Calculated properties

- LaSc2ZnN (No. 123): MACE-MPA-0 (machine-learned potential) Hill shear modulus 43.82 GPa, Young's modulus E in the Hill approximation 112.0 GPa, second-order elastic constant C11 138.8 GPa, second-order elastic constant C12 75.51 GPa, second-order elastic constant C13 46.41 GPa, second-order elastic constant C33 144.1 GPa
- TaIr3 (No. 59): HSE06 S-wave velocity of the polycrystalline material 3.113 km s⁻¹, Debye temperature (elastic) 420.3 K
- RuO2 (No. 205): PBEsol volume 9 Å^3/atom; vs experiment: RuO2 (P42/mnm): volume = 10.46 Å³/atom (diffraction)
- L21 MnCo2Al: TASK density of states within about 0.2 eV of the Fermi energy 0.681 states/eV per atom, Fermi-surface average of v_F 3.260 10⁵ m/s, near-E_F spin polarization -37.24 %, maximum local spin moment 3.273 μB
- Sc2Ir3Sn2 (R3m): v2-sregTM density of states within about 0.2 eV of the Fermi energy 0.366 states/eV per atom
- MgCd2Te3 (Cc): EV93 hole effective mass (harmonic mean over directions) 0.332 m_e
- RbKHgTe (No. 216): HSE06 theoretical minimum direct energy gap 2.472 eV, hole effective mass (harmonic mean over directions) 0.627 m_e, Hill shear modulus 8.42 GPa, Young's modulus E in the Hill approximation 21.08 GPa, second-order elastic constant C11 23.43 GPa, second-order elastic constant C12 9.48 GPa
- BaTaP2 (No. 166): PBEsol Debye temperature (elastic) 320.8 K
- MgRuO4 (No. 141): HSE06 mass per unit volume 4.287 g/cm^3, mean nearest-neighbor separation 1.810 Å, cell length a 6.755 Å, c 6.429 Å, average Mg-site bond length (8 nearest neighbors) 2.288 Å
- Hf4Mn (I4/m), on the lattice of Ta4Mn: PBEsol second-order elastic constant C33 328.7 GPa, second-order elastic constant C44 66.29 GPa, Poisson's ratio (Hill) 0.344, longitudinal sound speed in the polycrystalline material 4.399 km s⁻¹, S-wave velocity of the polycrystalline material 2.143 km s⁻¹, Debye temperature (elastic) 283.3 K
- CrFe2Rh (I4/mmm): vdW-DF (remark: doubtful) density of states within about 0.2 eV of the Fermi energy 1.113 states/eV per atom, Fermi-surface average of v_F 2.925 10⁵ m/s, near-E_F spin polarization -17.46 %, maximum local spin moment 2.186 μB
- Nb6MgPd3 (Amm2): PBEsol lowest q = 0 optical phonon frequency ν_opt (minus sign if imaginary) 45.50 cm^-1
- CdBrI (P63mc), at 4 GPa: r2SCAN+D3(BJ) volume 29 Å^3/atom
- VO2 (Fm-3m): WC density of states within about 0.2 eV of the Fermi energy 0.682 states/eV per atom, Fermi-surface average of v_F 1.407 10⁵ m/s, near-E_F spin polarization 100 %, maximum local spin moment 1.003 μB
- ScSi2 (No. 63): r2SCAN-L enthalpy of formation -0.4 eV per atom
- HfTiCo2B6 (C2/m), at 10 GPa: r2SCAN cell length a 17.43 Å, b 3.174 Å, c 6.035 Å, mass per unit volume 8.140 g/cm^3, mean nearest-neighbor separation 1.911 Å, minimum distance from Co to its nearest neighbors 1.954 Å
- VCo2Pb (Fm-3m): PBEsol+SOC theoretical energy band gap 0.0 eV
- CaGd3Se4 (No. 65): r2SCAN (remark: not the ground state) density of states within about 0.2 eV of the Fermi energy 0.548 states/eV per atom, near-E_F spin polarization -16.32 %, Hill shear modulus 39.13 GPa, Young's modulus E in the Hill approximation 99.35 GPa, maximum local spin moment 7.088 μB, Poisson's ratio (Hill) 0.270
- Pb3O4 (No. 135), under uniaxial strain of -1.2% in the [110] direction: r2SCAN CBM effective mass 0.38 m_e
- U3Ru2NiAl3 (No. 189): LDA net spin moment 0.4 μB/atom
- LiAcFeH6 (No. 156), under uniaxial strain of -1.5% in the [0001] direction: PBEsol (remark: doubtful) hole effective mass (harmonic mean over directions) 6.250 m_e
- VTa5C6 (No. 12): r2SCAN average Ta-site bond length (6 nearest neighbors) 2.218 Å
- SnHgSe2 (No. 8): r2SCAN-L density of states within about 0.2 eV of the Fermi energy 0.228 states/eV per atom, Fermi-surface average of v_F 5.023 10⁵ m/s
- Ni3In2Bi (No. 187): r2SCAN density of states within about 0.4 eV of the Fermi energy 0.480 states/eV per atom